Computed values

As measured, TbB3O6 (C2/c) has a volume of 9.72 Å³/atom (293 K, diffraction). orthorhombic terbium metaborate (Pbcn, orthorhombic) was studied in r2SCAN, where its mean atomic volume equals 9.8 Å³/atom. Within r2SCAN+rVV10, trigonal bismuth rhodium sulfide (BiRh₃S₆) (P3̄1c, trigonal) (temperature: 300) is found to have a max. principal κ_L (300 K, BTE, r2SCAN) of 8.64 W m-1 K-1, an isotopically pure average lattice thermal conductivity at room temperature (r2SCAN, BTE) of 6.70 W m-1 K-1, a four-phonon contribution to the total scattering rate of heat-carrying phonons at room temperature (BTE, r2SCAN) of 5.1 %, a phonon mean free path at 50% cumulative lattice thermal conductivity at room temperature (BTE, r2SCAN) of 19.5 nm, a r2SCAN-BTE κ_l ∥ a at room temperature of 8.64 W m-1 K-1 and a lattice thermal cond. κ_latt ∥ b (T = 300 K, r2SCAN, Boltzmann eq.) of 8.64 W m-1 K-1. hexagonal lithium niobium oxide (Li₃Nb₇O₁₉) (P6₃, hexagonal) was studied in HSE06, where its mean atomic volume equals 11.6 Å³/atom. Within r2SCAN+rVV10, tetragonal intermetallic CdSnBi₂ (P4̄m2, tetragonal) is found to have a volumetric mass density of 8.88 g/cm3, a cohesion energy of 2.39 eV per atom and a N(E_F) of 0.257 per eV per atom. rhombohedral barium lanthanum titanium oxide (Ba₃LaTi₄O₁₂) (R32, rhombohedral) was studied in r2SCAN, where its mean atomic volume equals 12.6 Å³/atom. Within r2SCAN, trigonal Hf₂KSbSe₆ (P3̄1m, trigonal) is found to have a magnetization M of 0.00 μB/atom. Within HSE06, Ag2CdP8 (P21/c) is found to have a calculated direct band gap of 1.41 eV. Within phonons alone in r2SCAN, at 300 K, orthorhombic calcium silver silicide (CaAg₂Si₂) (Pmma, orthorhombic) is found to have a r2SCAN electron mean free path at room temperature, including any spin-orbit correction of 9.1 nm and a phonon-limited electrical resistivity at room temperature of 20.04 micro-ohm cm. monoclinic gallium niobium oxide (Ga₄NbO₈) (C2/m, monoclinic) was studied in r2SCAN, where its B_0 equals 165 GPa. orthorhombic magnesium niobium cobalt boride (MgNbCoB₆) (Pmma, orthorhombic) was studied in PBEsol, where its shear modulus G equals 169 GPa and its Young's modulus (Y) equals 409 GPa. tetragonal cadmium silicon phosphide (I4̄2d, tetragonal) (carriers: holes) was studied in a model fitted to full electron-phonon transport (PBEsol, on bands fitted to HSE06's, with spin-orbit coupling), where its p-type PF_max (averaged over directions, model fitted to full electron-phonon matrix elements) equals 11 μW/(cm K²). Within r2SCAN, HfTaWB2 (P42/mnm) is found to have a formation energy from the elements of -0.70 eV per atom.